Zn3Ge (I4/mmm) was studied in r2SCAN, where its density of states within about 0.2 eV of the Fermi level equals 0.290 states/eV per atom and its mean Fermi velocity equals 13.84 10⁵ m/s.

Within MACE-MPA-0 (machine-learned potential), ZrSi4C4Sn (Imm2) is found to have a formation energy of 0.0 eV/atom.

Sn2PtSe6 (P-3m1) (+2.4% uniaxial strain along [11-20]) was studied in PET-MAD-S 1.6+D3(BJ) (machine-learned potential), where its energy relative to the unstrained cell equals 4.245 meV/atom and its uniaxial stress, positive in tension equals 2.295 GPa.

Within PBEsol0, ZnGeN2 (R3m) is found to have a computed band gap of 1.2 eV. Measurements on ZnGeN2 (beta-NaFeO2-type orthorhombic, Pna21) find a band gap of 3.4 eV (powder, UV-vis diffuse reflectance).

A 2D sheet of CaSn3O4 (in-plane εxx = εyy = +2%) was studied in PBEsol+D3(BJ) (remark: doubtful), where its ionization potential equals 4.9 eV.

Within r²SCAN+D4, MgSe (R3m) is found to have a volume of 26 Å³/atom.

TiMoRu6 (P-6m2) (-1.6% biaxial strain in the (11-20) plane) was studied in PET-MAD-S 1.6 (machine-learned potential), where its energy relative to the unstrained cell equals 6.809 meV/atom and its mean in-plane stress, positive in tension equals -5.107 GPa.

Within rev-vdW-DF2, SnZrWSe6 (P3m1) is found to have a formation energy of -0.6 eV/atom.

Within PBE0@PBE, ZnInAlO4 (Imma) is found to have a computed band gap of 4.5 eV.

Within PBEsol, Ta2NbN3 (P-6m2) is found to have a formation energy of -1.2 eV/atom.

As3GaN4 (P3m1) was studied in SevenNet-l3i5 (machine-learned potential), where its formation energy equals 0.3 eV/atom.

1T-PtSe2 (uniaxially strained by -2.4% along [1-100]) was studied in PBE+D3(BJ), where its mean transverse strain equals 1.001 %.